NaLiFeCl4 [Imma]
functional: HSE06
calculated least direct gap: 3.71 eV

β-bismuth ferrite
functional: GW (G0W0 from r2SCAN)
calculated least direct gap: 2.46 eV
quasiparticle weight at valence top: 0.70
quasiparticle weight at conduction bottom: 0.64

ZnCoCm2O6 [R-3]
functional: HSE06
calculated least direct gap: 2.67 eV
calculated band gap with spin-orbit coupling: 2.14 eV

Ca3PbS4 [Pmmm]
functional: HSE06
calculated least direct gap: 2.85 eV
calculated band gap with spin-orbit coupling: 2.08 eV
calculated least direct gap with spin-orbit coupling: 2.08 eV

SbPoCl [P3m1]
functional: HSE06
calculated least direct gap: 0.90 eV
calculated band gap with spin-orbit coupling: 0.25 eV
calculated least direct gap with spin-orbit coupling: 0.25 eV

LaHfO2N (lanthanum hafnium oxynitride) [I212121]
functional: HSE06
calculated least direct gap: 3.92 eV
calculated band gap with spin-orbit coupling: 3.54 eV
calculated least direct gap with spin-orbit coupling: 3.91 eV
experimental value: LaHfO2N (Pnma): band gap 3.35 eV

Rb2KAg3As2 [R-3m]
functional: HSE06
calculated least direct gap: 1.92 eV
calculated band gap with spin-orbit coupling: 1.84 eV

K3LiZn2F8 [P-3m1]
functional: HSE06
calculated least direct gap: 7.16 eV
calculated band gap with spin-orbit coupling: 7.15 eV

GeVTe3 [R-3]
functional: HSE06
calculated least direct gap: 0.90 eV

Rb3CdBr5 [I4/mcm]
functional: HSE06
calculated least direct gap: 4.20 eV
calculated band gap with spin-orbit coupling: 4.04 eV

C15H18O3 [C2]
functional: r2SCAN+rVV10
calculated least direct gap: 2.25 eV

C5H5CuIN3O [C2/c]
functional: r2SCAN+rVV10
calculated least direct gap: 0.79 eV
calculated band gap with spin-orbit coupling: 0.67 eV

Na3NdTm2Te6 [C2/m]
functional: HSE06
remark: 4f levels left out
calculated least direct gap: 2.43 eV
calculated band gap with spin-orbit coupling: 1.48 eV
calculated least direct gap with spin-orbit coupling: 2.30 eV

RbBe2Br5 [C2]
functional: HSE06
calculated least direct gap: 6.08 eV
calculated band gap with spin-orbit coupling: 5.91 eV
calculated least direct gap with spin-orbit coupling: 5.91 eV

MnSn2Br6 [C2/m]
functional: HSE06
calculated least direct gap: 3.30 eV
calculated band gap with spin-orbit coupling: 3.20 eV

Ba2Ru3O9(OH) [P212121]
functional: HSE06
calculated least direct gap: 1.74 eV

K2S2O7 (potassium pyrosulfate) [C2/c]
functional: GW (G0W0 from r2SCAN)
calculated least direct gap: 9.58 eV
quasiparticle weight at valence top: 0.82
quasiparticle weight at conduction bottom: 0.87

Cs2MnNp2S6 [C2/m]
functional: HSE06
calculated least direct gap: 2.21 eV

SrGa4Te7 [Pmn21]
functional: HSE06
calculated least direct gap: 1.87 eV
calculated band gap with spin-orbit coupling: 1.64 eV
calculated least direct gap with spin-orbit coupling: 1.65 eV

AgNi(SO4)2 [C2/m]
functional: HSE06
calculated least direct gap: 1.49 eV

TlCuMn2Cl8 [P-3]
functional: HSE06
calculated least direct gap: 0.90 eV
calculated band gap with spin-orbit coupling: 0.77 eV

Fr2KYbF6 [Fm-3m]
functional: HSE06
calculated least direct gap: 6.79 eV

KSr3IrO6 [R-3c]
functional: HSE06
calculated least direct gap: 1.31 eV

LiVCl4 [P-1]
functional: HSE06
calculated least direct gap: 2.72 eV

In5SnSb3Te [P1]
functional: HSE06
calculated least direct gap: 0.31 eV
calculated band gap with spin-orbit coupling: 0.09 eV
calculated least direct gap with spin-orbit coupling: 0.09 eV

AgO (silver(II) oxide) [P21/c]
functional: HSE06
calculated least direct gap: 1.09 eV
calculated band gap with spin-orbit coupling: 0.87 eV
experimental value: band gap 1.1 eV (upper end of a quoted experimental range)

CaSiP2 [C2/c]
functional: r2SCAN
calculated least direct gap: 1.25 eV

CaNbSbO6 [P-31c]
functional: HSE06
calculated least direct gap: 4.49 eV
calculated band gap with spin-orbit coupling: 4.42 eV
calculated least direct gap with spin-orbit coupling: 4.48 eV

Ba2Zn2As2O [P63/mmc]
functional: r2SCAN
calculated least direct gap: 0.86 eV

K3Tl2AgBr6 [C2/m]
functional: r2SCAN+rVV10
calculated least direct gap: 3.66 eV
calculated band gap with spin-orbit coupling: 3.44 eV

C12H16FNO4 [P-1]
functional: HSE06
calculated least direct gap: 4.71 eV
calculated band gap with spin-orbit coupling: 4.71 eV

C6H8Cl2CuN4 [P-1]
functional: HSE06
calculated least direct gap: 3.47 eV